Simulation summary

Compound & Symmetry & Case & Theory & Remark & Result & measured \\
\hline
hexagonal W$_{6}$HgSiSe$_{6}$ & P$\bar{6}$, #174 & - & PET-OMAD-S (machine-learned potential) & - & ΔE$_{f}$ -0.08 eV/atom & - \\
orthorhombic manganese monotelluride & Cmcm, #63 & - & HSE06 & - & net spin moment 0.00 Bohr magnetons per atom & - \\
trigonal GeSi$_{3}$ & P3m1, #156 & +1.2% biaxial strain parallel to (0001) & GW (G₀W₀@PBE) & - & calculated smallest direct gap 0.998 eV & - \\
tetragonal Co$_{5}$Ge$_{2}$Si$_{3}$ & P4/mmm, #123 & - & PBEsol & - & DOS within ~0.2 eV of E$_{F}$ 0.626 states/eV per atom; spin polarisation of the electronic states near the Fermi level -25.55 %; largest atomic spin magnetic moment 0.560 μ_B & - \\
zhangpeishanite (BaFCl) & - & at a pressure of 4.5 GPa & HSE06@PBE & - & calculated smallest direct gap 6.735 eV & - \\
tetragonal TaNbAl$_{6}$ & P4/mmm, #123 & - & PBEsol & - & V/N 15.6 Å3/atom & - \\
monoclinic PbSi$_{2}$N$_{4}$ & P2$_{1}$/m, #11 & - & PBE & - & calculated electronic band gap 0.98 eV & - \\
Hg2BiBr & P3m1 & - & TPSS & - & DOS within ~0.2 eV of E$_{F}$ 0.395 states/eV per atom; Fermi-surface average of v$_{F}$ 6.283 10⁵ m/s & - \\
rhombohedral PbNi$_{3}$SnS$_{2}$ & R$\bar{3}$m, #166 & - & PBE & - & ΔE$_{f}$ -0.35 eV/atom & - \\
orthorhombic MnFePtNi$_{9}$ & Amm2, #38 & -1.2% biaxial strain parallel to (001) & SevenNet-0 (machine-learned potential) & - & V/N 11.3 Å3/atom & - \\
rhombohedral K$_{2}$TaNbO$_{6}$ & R3m, #160 & under biaxial strain of -2.25% in the (0001) plane, other dimensions fixed & LDA & doubtful & shortest K–neighbor distance in the first coordination shell 2.728 Å & - \\
monoclinic zinc metasilicate & Cm, #8 & +1% biaxial strain parallel to (001) & PBE+D4 & doubtful & direction-averaged hole mass m$_{h}$ (harmonic mean) 1.460 m_0 & - \\
Ni & I4/mmm & - & EAM (force field) & - & Hill-averaged shear modulus G$_{H}$ 85.75 GPa; VRH-averaged elastic modulus E 221.9 GPa; Hill-averaged Poisson ratio 0.294; longitudinal acoustic velocity (polycrystalline average) 5.733 km/s; v$_{t}$ (polycrystal) 3.097 km/s; Debye temperature (elastic) 464.1 K & Ni (Fm-3m): shear modulus = 76 GPa (electroformed), Young's modulus = 210 GPa (approximate), longitudinal speed of sound = 6040 m/s (298 K), transverse speed of sound = 3 km/s (approximate), Debye temperature = 450 K (low-temperature value); Ni (phase not stated): Poisson's ratio = 0.31 (commercially pure, 99.5% Ni) \\
AuHO$_{2}$ & - & 2D form, uniaxial Δa/a$_{0}$ = +0.75%, with a the shortest lattice vector & PBE & - & cell parameter along the b axis 4.576 Å; z$_{max}$ − z$_{min}$ of the atomic positions 1.119 Å; shortest H–neighbor distance in the first coordination shell 1.069 Å; maximum first-shell bond length around hydrogen 1.069 Å; transverse in-plane strain ε$_{trans}$ -0.259 % & - \\
orthorhombic Nd$_{2}$Zn$_{3}$Tl$_{3}$ & Pmmm, #47 & -0.8% biaxial strain parallel to (010) & PBE & - & net spin moment 0.94 Bohr magnetons per atom & - \\
InS & F-43m & at 1.5 GPa & LDA (VWN) & - & calculated electronic band gap 0.00 eV & InS (β, orthorhombic, Pnnm) at ambient pressure: band gap = 2.07 eV (indirect) \\
rhombohedral ZrNb$_{3}$N$_{4}$ & R$\bar{3}$m, #166 & - & PET-MAD-S 1.6 (machine-learned potential) & - & Hill-averaged shear modulus G$_{H}$ 86.91 GPa; VRH-averaged elastic modulus E 232.5 GPa; elastic stiffness coefficient c$_{11}$ 351.2 GPa; elastic stiffness coefficient c$_{12}$ 151.0 GPa; elastic stiffness coefficient c$_{13}$ 209.5 GPa; elastic stiffness coefficient c$_{33}$ 305.2 GPa & - \\
cubic TiCo & Pm$\bar{3}$m, #221 & - & PBEsol & - & net spin moment 0.35 Bohr magnetons per atom & - \\
NbWHf2O8 & Cm & - & PBE & doubtful & DOS within ~0.4 eV of E$_{F}$ 0.220 states/eV per atom & - \\
RbScHf2O6 & Amm2 & at 5 GPa & r2SCAN & - & direction-averaged hole mass m$_{h}$ (harmonic mean) 1.734 m_0 & - \\
orthorhombic Ni$_{2}$VSi & Pmm2, #25 & - & PBE & - & incompressibility 198 GPa & - \\
trigonal Ge$_{4}$SiC$_{3}$ & P3m1, #156 & at a pressure of 1.5 GPa & PBEsol & - & DOS within ~0.2 eV of E$_{F}$ 0.305 states/eV per atom & - \\
cubic IrSn$_{2}$ & Fm$\bar{3}$m, #225 & - & PBE & - & V/N 22.2 Å3/atom & volume = 21.22 Å³/atom (diffraction) \\
Ga2AlN3 & P3m1 & +3% biaxial strain in the (0001) plane & GW (G₀W₀@PBE) & - & calculated electronic band gap 3.11 eV & Ga2AlN3 (alloy, P63mc): band gap = 4.09 eV (film, photoluminescence peak) \\